First-principles data

With r2SCAN, we obtain for Cu2LaO4 [I4_1/a, #88] a highest spin magnetic moment among all atomic sites of 0.343 Bohr magnetons. Calculations on NdPt2Zn3 [P6/mmm, #191] with rMS-RPBEl yield a highest spin magnetic moment among all atomic sites of 2.913 Bohr magnetons. Calculations on AmI2 [P2_1/c, #14] with PBEsol yield a highest spin magnetic moment among all atomic sites of 6.628 Bohr magnetons. With PBEsol, we obtain for CsMnVF6 [P-31c] a highest spin magnetic moment among all atomic sites of 4.529 Bohr magnetons and an energy relative to the ordered P312 structure of -0.130 meV/atom. With HSEsol, we obtain for La2NiO6Zr [R-3, #148] (remark: not the ground state) a highest spin magnetic moment among all atomic sites of 1.737 Bohr magnetons. With r2SCAN+rVV10, we obtain for MnS2 [P63mc] a highest spin magnetic moment among all atomic sites of 3.165 Bohr magnetons. In experiments on MnS2 (pyrite, Pa-3), the ordered moment is 5 μB (for Mn). Calculations on AlB2-type B2Mn [P6/mmm, #191] ([1-100], [0001] shear strain component = +2.25%) with HISS (remark: doubtful: the result may have an error that comes from the set-up or the analysis) yield a highest spin magnetic moment among all atomic sites of 3.640 Bohr magnetons. Measurements on unstrained B2Mn (P6/mmm) find an ordered moment of 2.6 μB (powder, for Mn, neutron diffraction). Calculations on BaC2CoO6 [R-3m, #166] (AFM, alternating (10-11) planes) with r2SCAN yield a highest spin magnetic moment among all atomic sites of 2.656 Bohr magnetons and a ΔE vs. the FM-initialized calculation of -380.2 meV per Co atom. With LDA, we obtain for IrLi2Na2O4 [C2/m, #12] a highest spin magnetic moment among all atomic sites of 0.481 Bohr magnetons. Calculations on VTe [Cmcm] with PBEsol yield a highest spin magnetic moment among all atomic sites of 1.934 Bohr magnetons. Calculations on FeSnAl [I4mm] (on the lattice of FeGaAl) with HSE06 yield a highest spin magnetic moment among all atomic sites of 1.364 Bohr magnetons. With LDA, we obtain for WRhCoCu [F-43m] (remark: doubtful) a highest spin magnetic moment among all atomic sites of 0.000 Bohr magnetons. Calculations on Fe2Pt [C2/m, #12] with BEEF-vdW yield a highest spin magnetic moment among all atomic sites of 2.901 Bohr magnetons. With r2SCAN-L, we obtain for BaCu3O4 [Cmmm, #65] (+1.5% strain applied along the [001] axis) (remark: doubtful) a highest spin magnetic moment among all atomic sites of 0.475 Bohr magnetons. With HSE12s, we obtain for Ba2FeO6Ta [P4/mmm, #123] (-1.6% (001) biaxial strain) (remark: not the ground state) a highest spin magnetic moment among all atomic sites of 4.339 Bohr magnetons. Calculations on BaNiO8Se2 [R-3, #148] with HSE06 yield a highest spin magnetic moment among all atomic sites of 1.753 Bohr magnetons. With PBEsol, we obtain for BaCoO6Ta [P312, #149] (120° spiral magnetic order) a highest spin magnetic moment among all atomic sites of 1.209 Bohr magnetons and an E − E(parallel-spin start) of 70.19 meV per Co atom. With LDA, we obtain for BiCl6Cr [C2, #5] (in the unit cell of BiCrBr6) a highest spin magnetic moment among all atomic sites of 2.812 Bohr magnetons. With HSE06, we obtain for γ-MnS [P6_3mc, #186] (remark: not the ground state) a highest spin magnetic moment among all atomic sites of 4.518 Bohr magnetons. When it is measured, the ordered moment is 5 μB (wurtzite, for Mn). With HSE06, we obtain for CoH4K2O10S2 [P-1, #2] a highest spin magnetic moment among all atomic sites of 2.754 Bohr magnetons. Calculations on AlCrF6 [P4/mmm, #123] (P4/mmm site ordering, fraction of unlike pairs = 67%) with HLE17 yield a highest spin magnetic moment among all atomic sites of 2.892 Bohr magnetons. Calculations on M-type GdO4Ta with HLE17 yield a highest spin magnetic moment among all atomic sites of 6.661 Bohr magnetons. Calculations on PbVS3 [Cmc21] (spins alternating (100) planes) with PBEsol yield a highest spin magnetic moment among all atomic sites of 0.845 Bohr magnetons and an energy relative to the ferromagnetically initialized configuration of 1.85 meV per V atom. With HSE06, we obtain for Pd5TeV [P4/mmm, #123] a highest spin magnetic moment among all atomic sites of 1.991 Bohr magnetons. With GAM, we obtain for K2NiO4Pb [P2/m, #10] (AFM, alternating (001) planes) a highest spin magnetic moment among all atomic sites of 1.502 Bohr magnetons. Calculations on CrF6Li2Na [R-3, #148] with DSH yield a highest spin magnetic moment among all atomic sites of 2.921 Bohr magnetons. Calculations on Na3O4Pu [Fmmm, #69] (+3.6% (001) biaxial strain) with PBEsol+SOC yield a highest spin magnetic moment among all atomic sites of 2.839 Bohr magnetons and a largest magnitude of the atomic orbital moment μ_L of 1.672 Bohr magnetons. With LDA, we obtain for CuCl2 [C2/m] (on the lattice of CuBr2) a highest spin magnetic moment among all atomic sites of 0.451 Bohr magnetons. Measurements on CuCl2 (C2/m) find an ordered moment of 0.5 μB (for Cu, at 2 K, by neutron diffraction, on a powder). With r2SCAN, we obtain for Cl7FeTe [P1, #1] a highest spin magnetic moment among all atomic sites of 3.874 Bohr magnetons. With HSE03, we obtain for C2CuN2Se2 [C2/m, #12] a highest spin magnetic moment among all atomic sites of 0.375 Bohr magnetons. Calculations on CoCu2MnTe4 [P-42m, #111] with HSE06 yield a highest spin magnetic moment among all atomic sites of 4.158 Bohr magnetons. With HSE06, we obtain for AsGd3O7 [C222_1, #20] (in the unit cell of Gd3NbO7) a highest spin magnetic moment among all atomic sites of 6.847 Bohr magnetons.